r2SCAN meta-GGA predicts that Na2TlNbO4 (I-42m) has an electron band mass of 0.65 m_0.
MACE-MPA-0 (machine-learned potential) predicts that Ta2IrAl3 (P63/mmc) has a minimum optical phonon frequency ω_min at the Γ point (imaginary modes negative) of 71.04 1/cm.
SCAN+rVV10 gives PbAl8 (I4/mmm, #139) a cell volume per atom of 17.8 Å3/atom.
PBEsol+DMFT gives Ni3Pt5Co2 (C2/m, #12) (+0.8% biaxial strain in the (001) plane) a maximum long-time d-shell magnetic moment in the paramagnetic phase of 1.405 μB, a max. instantaneous d moment of 1.842 μB and a quasiparticle mass renormalization of 2.334.
DFT (PBEsol) gives YAl3B4O12 (R32) (at 16 GPa) a cell volume per atom of 8.4 Å3/atom. As measured, YAl3B4O12 (R32) at ambient pressure has a volume of 9.03 Å³/atom (diffraction).
mBEEF gives ThK4S4 (C2/m, #12) (remark: doubtful) a directionally averaged hole effective mass (harmonic mean) of 2.166 m_0.
MACE-MPA-0 (machine-learned potential) gives Cr3WTi2 (P4/mmm, #123) a minimum optical phonon frequency ω_min at the Γ point (imaginary modes negative) of 87.99 1/cm.
r2SCAN meta-GGA predicts that FeZnPb2O6 (R3) has a formation energy per atom of -1.24 eV per atom.
GAM predicts that AlCo4Mn3 (Cmmm, #65) (+2.25% biaxial strain in the (001) plane, other dimensions held) has an electronic DOS in a window of about ±0.2 eV centered on the Fermi energy of 1.181 states/eV per atom, a spin polarization near the Fermi level of -33.00 % and a highest spin magnetic moment among all atomic sites of 3.189 μB.
PET-OMat-S (machine-learned potential) gives CuPdRh6 (C2/m, #12) (-0.75% biaxial strain in the (001) plane) an E(ε) − E(0) of 1.856 meV per atom and a mean in-plane stress σ∥ (positive = tensile) of -2.854 GPa.
DFT (PBEsol) gives Zn4N (Pm-3m) a density of 6.623 g/cm3, a mean nearest-neighbour (NN) spacing of 2.222 angstrom, a unit-cell edge length a of 4.103 angstrom and an average distance from the Zn site to the atoms in its nearest-neighbour shell of 2.618 angstrom.
DFT (PBEsol) predicts that CrLuB4 (Cmmm, #65) has a cell volume per atom of 9.2 Å3/atom.
r²SCAN+D3(BJ) predicts that Cd2NF (I41/amd, #141) has a calculated band gap Eg of 0.00 eV. When Cd2NF (alloy, Fm-3m) is measured, the optical gap is 2.48 eV (298 K, UV-vis diffuse reflectance).
HSE06+D3 gives NO2 (P-1, #2) (at 4.5 GPa) a cell volume per atom of 10.8 Å3/atom. When NO2 (P21/c) at ambient pressure is measured, the volume is 13.54 Å³/atom (228 K, diffraction).
r2SCAN meta-GGA predicts that WAg (Pm-3m) (at 3 GPa) (remark: without LO-TO splitting) has a maximum zone-center phonon frequency (no LO-TO splitting) of 164 1/cm.
DFT (PBEsol) predicts that Fe2Mn3Pt2Ni (Pmm2) (+3% biaxial strain in the (001) plane, other dimensions held) has a magnetic moment of 1.78 Bohr magnetons per atom.